Computed values

| formula | symmetry | case | method | remark | volume per atom [Å^3/atom] | experiment |
|---|---|---|---|---|---|---|
| CrRhPd₆ | P4/mmm, tetragonal | -3% isotropic strain within the (110) plane | MACE-MPA-0 (machine-learned potential) | - | 14.7 | - |
| LiLuNiPb | F-43m, cubic | +1.5% isotropic strain within the (001) plane | MS-B86bl | - | 17.7 | - |
| Y₄SiO₈ | C2/m, monoclinic | - | SevenNet-0 (machine-learned potential) | - | 14.1 | - |
| CdPbMg₂O₄ | Pmm2, orthorhombic | - | rev-vdW-DF2 | - | 16.6 | - |
| Pb₄Sn₃S₆Se | Cm, monoclinic | - | DFT-PBEsol | - | 25.1 | - |
| Mg₂NCl (magnesium nitride chloride) | R-3m, rhombohedral | - | PET-OMat-S (machine-learned potential) | - | 14.3 | - |
| ZrS (zirconium monosulfide) | P4/nmm, tetragonal | -3% isotropic strain within the (110) plane | PET-MAD-S 1.6 (machine-learned potential) | doubtful: it relaxed to a cell whose proportions differ from the given one's by over 8% | 17.7 | unstrained ZrS (P4/nmm): volume = 19.88 Å³/atom (diffraction) |
| MgCd3SeTe3 | R3m | - | DFT-PBEsol | - | 32.2 | - |
| RuRh₃Al₄ | P4/mmm, tetragonal | - | DFT-r2SCAN | - | 13.2 | - |
| HgGaSbSe | R3m, rhombohedral | - | PBEsol+D3(BJ) | - | 27.6 | - |
| Ba2LaRuO6 | P-1 | - | DFT-PBEsol | - | 15.4 | volume = 15.59 Å³/atom (diffraction) |
| GaB₄As₃P₂ | R3m, rhombohedral | - | GFN1-xTB (tight binding) | - | 14.5 | - |
| Ga5Al3Se5S3 | P3m1 | -0.75% uniaxial strain along [1-100] | HSE06+D3 | - | 23.9 | - |
| Al₅BNP₃As₂ | Pm, monoclinic | - | PBEsol+D3(BJ) | - | 17.3 | - |
| C₇H₅I₂NO₂ | P-1, triclinic | - | HSE06+D3(BJ) | - | 13.3 | - |
| La₃RuSn | Pm-3m, cubic | pressure: 2 GPa | DFT-HSE06 | - | 31.0 | - |
| Pb₃S₂Te | P-3m1, trigonal | P-3m1 site ordering, fraction of unlike pairs = 33% | MACE-MPA-0 (machine-learned potential) | - | 29.9 | - |
| Ta₃WB₃ | R3m, rhombohedral | pressure: 12 GPa | DFT-PBEsol | - | 12.1 | - |
| WNiP | P-62m, hexagonal | - | DFT-HSE06 | - | 12.1 | - |
| FeIrPdGa | F-43m, cubic | - | DFT-HSE06 | - | 14.0 | - |
| CdMg₃Se₄ | Pmm2, orthorhombic | - | DFT (LDA) | - | 25.7 | - |
| TaP (tantalum phosphide) | Cmcm, orthorhombic | +2% isotropic strain within the (001) plane | SevenNet-0 (machine-learned potential) | doubtful: it relaxed to a cell whose proportions differ from the given one's by over 8% | 15.5 | - |
| LaCuSe | P4/nmm, tetragonal | - | DFT-PBEsol | - | 23.7 | - |
| FeS (iron(II) sulfide) | P-6m2, hexagonal | pressure: 6 GPa | DFT-r2SCAN | not the ground state; doubtful | 14.3 | FeS (P-62c) at ambient pressure: volume = 15.10 Å³/atom (diffraction) |
| Ca3Ag2Sn2P4 | P-3m1 | - | r2SCAN+rVV10 | - | 23.5 | - |
| indium vanadate-V | - | +0.8% isotropic strain within the (001) plane | PET-OMAD-S (machine-learned potential) | - | 11.1 | unstrained InVO4 (Cmcm): volume = 13.53 Å³/atom (diffraction) |
| 1T-PdSe2 | P-3m1 | -1.2% uniaxial strain along [0001] | revTPSS | - | 19.7 | unstrained PdSe2 (Pbca): volume = 21.20 Å³/atom (diffraction) |
| Hf₃Nb₃Pt₂ | Pmm2, orthorhombic | -1.5% axial strain in the [010] direction | DFT-r2SCAN | - | 18.1 | - |
| GeSi₁₂C | R3m, rhombohedral | +1% isotropic strain within the (0001) plane | DFT-r2SCAN | - | 19.2 | - |
| Y₄Fe₃Bi₈ | P-4m2, tetragonal | - | DFT-PBE | - | 26.2 | - |
| SrRh₂O₆ | P-31m, trigonal | - | SevenNet-0 (machine-learned potential) | - | 14.3 | - |
| CsMg₄N₂As | P4/mmm, tetragonal | - | PET-MAD-S 1.6 (machine-learned potential) | - | 19.9 | - |